1. Sr$_{2}$OI$_{2}$ (space group Ibam, No. 72): r2SCAN+D3(BJ) mean clamped-ion dielectric constant 3.652, polarization-averaged long-wavelength refractive index 1.911
2. AlB$_{2}$N$_{3}$ (space group P3m1, No. 156), ε$_{biax}$ = +2% in the (11$\bar{2}$0) plane: r²SCAN atomic volume 8 Å³ per atom
3. Ru$_{2}$MoZr$_{3}$Si$_{3}$ (space group Amm2, No. 38): GGA-PBEsol bulk elastic modulus 201 GPa
4. wurtzite gallium nitride, +3% biaxial strain in (10$\bar{1}$0), no Poisson relaxation: GAM computed minimum vertical band gap 1.195 eV [measured: unstrained GaN (hexagonal, P63mc): band gap 3.4 eV]
5. indium antimonide-IV (space group Cmcm, No. 63), under uniaxial strain of +2.4% in the [100] direction, other dimensions fixed: GGA-PBEsol (remark: without LO-TO splitting) top zone-centre optical mode 134 cm-1 [measured: unstrained InSb (zinc blende, F-43m): highest zone-centre phonon 180 cm⁻¹ (Raman spectroscopy)]
6. FeCo4 (space group R-3m): DFT-LDA net spin moment 1.7 μ_B/atom [measured: Fe0.2Co0.8 (alloy): saturation moment per atom 1.95 μB]
7. NaGaSe2 (space group I4/mcm): r²SCAN hole effective mass m$_{h}$* harmonically averaged over directions 0.637 m_0, frequency of the highest optical mode at Γ in the computed cell 282.6 cm-1
8. InRuSr$_{2}$O$_{6}$ (space group Fm$\bar{3}$m, No. 225): HSE (remark: not the ground state) atomic volume 13 Å³ per atom
9. LuFClI (space group R3m, No. 160): HSE06+D3(BJ) bulk elastic modulus 37 GPa
10. RhPd (space group P4/mmm), on the lattice of RhNi: GGA-PBEsol electronic density of states near the Fermi level (within about 0.2 eV) 1.263 states/eV per atom, average v$_{F}$ 4.571 10⁵ m/s, direction-averaged Drude plasma frequency 9.460 eV, ħω_p,ab 9.419 eV, c-axis Drude plasma frequency 9.540 eV, ρ$_{0λ}$ averaged over transport directions 3.473 10⁻¹⁶ Ω m²
11. Zn$_{2}$BeS$_{3}$ (space group P3m1, No. 156), pressure: 1 GPa: GGA-PBEsol static k value 8
12. TiNbAl2 (space group Fm-3m): optB88-vdW average v$_{F}$ 3.418 10⁵ m/s
13. AlIr$_{2}$Si (space group Fm$\bar{3}$m, No. 225): DFT-LDA lowest q = 0 optical phonon frequency ν$_{opt}$ (minus sign if imaginary) 121.9 cm-1
14. Al$_{3}$GaP$_{3}$Sb (space group Cm, No. 8), [010] axis strained uniaxially by -2%: r²SCAN lowest q = 0 optical phonon frequency ν$_{opt}$ (minus sign if imaginary) 64.74 cm-1
15. Sn$_{2}$ZnMg$_{3}$O$_{8}$ (space group P$\bar{3}$m1, No. 164): HSE (remark: doubtful: it includes the strain energy of another functional's geometry) formation energy -1.9 eV per atom
16. ZrSc$_{4}$C$_{4}$ (space group I4/m, No. 87): r²SCAN electronic density of states near the Fermi level (within about 0.2 eV) 0.661 states/eV per atom
17. Sr2Rh3Zn (space group R-3m): HSE electronic density of states near the Fermi level (within about 0.2 eV) 0.332 states/eV per atom
18. ZrTe2 (space group R-3m), -1.2% uniaxial strain along [11-20]: HSE06+D3(BJ) lowest q = 0 optical phonon frequency ν$_{opt}$ (minus sign if imaginary) 104.7 cm-1
19. SnAl$_{2}$Pt$_{9}$ (space group P$\bar{3}$m1, No. 164): r²SCAN formation energy -0.6 eV per atom
20. CuPt$_{2}$B (space group P$\bar{3}$m1, No. 164): GGA-PBEsol lowest q = 0 optical phonon frequency ν$_{opt}$ (minus sign if imaginary) 127.0 cm-1
21. boron monoselenide (space group R$\bar{3}$m, No. 166), pressure: 1.5 GPa: PET-OMAD-S+D3(BJ) (machine-learned potential) lowest q = 0 optical phonon frequency ν$_{opt}$ (minus sign if imaginary) 122.9 cm-1
22. Ti$_{3}$La$_{4}$O$_{12}$ (space group R$\bar{3}$, No. 148): r²SCAN a-axis length 5.562 angstrom, unit-cell edge length c 26.21 angstrom, crystallographic density D$_{x}$ 6.321 g/cm³, mean distance to the closest neighbouring atom 2.020 angstrom, shortest center-to-vertex distance in the La coordination polyhedron 2.429 angstrom, maximum first-shell La–neighbour separation r$_{max}$ 2.809 angstrom [measured: a = 5.551, c = 26.178 Å (12R)]
23. PtMo$_{2}$B$_{2}$ (space group Immm, No. 71): r2SCAN+SOC atomic volume 11 Å³ per atom
24. AlBiSe (space group P21/m), +1.2% uniaxial strain along [010]: HSE06+D3(BJ) computed minimum vertical band gap 1.182 eV, total energy per atom referenced to zero strain 0.832 meV atom⁻¹, uniaxial normal stress (compression negative) 0.789 GPa
25. In$_{2}$AsAlSb$_{4}$ (space group Pm, No. 6): TM formation energy 0.1 eV per atom
26. ordered Si$_{0.625}$Ge$_{0.375}$ (space group P$\bar{4}$3m, No. 215): PET-OMat-S (machine-learned potential) mean κ$_{lat}$ (T = 300 K) 78.60 W/m·K, directionally averaged lattice thermal conductivity at 300 K without isotope scattering 91.36 W/m·K
27. Lu6AlGaN2 (space group Fm-3m): rMS-RPBEl (remark: doubtful: the cell isn't fully relaxed) atomic volume 20 Å³ per atom
28. Al$_{5}$BN$_{6}$ (space group P31m, No. 157), [0001] axis strained uniaxially by +2%: r²SCAN computed minimum vertical band gap 5.254 eV
29. wurtzite gallium phosphide (space group P6$_{3}$mc, No. 186), ε$_{biax}$ = +1.5% in the (11$\bar{2}$0) plane: DFT-LDA total energy per atom referenced to zero strain 5.325 meV atom⁻¹, average in-plane normal stress (+ tensile, − compressive) 2.820 GPa
30. ordered Hg$_{0.8}$Zn$_{0.2}$S (space group I$\bar{4}$m2, No. 119), [100] axis strained uniaxially by +0.5%: vdW-DF-cx atomic volume 24 Å³ per atom
31. CaAl2O4 (space group P21/m), -2.4% uniaxial strain along [100]: GGA-PBEsol lowest q = 0 optical phonon frequency ν$_{opt}$ (minus sign if imaginary) 159.8 cm-1, mean clamped-ion dielectric constant 3.304, polarization-averaged long-wavelength refractive index 1.818 [measured: unstrained CaAl2O4 (P21/c): refractive index 1.643 (at 589 nm)]
32. CsLi2RhCl6 (space group R-3): vdW-DF3-opt2 atomic volume 27 Å³ per atom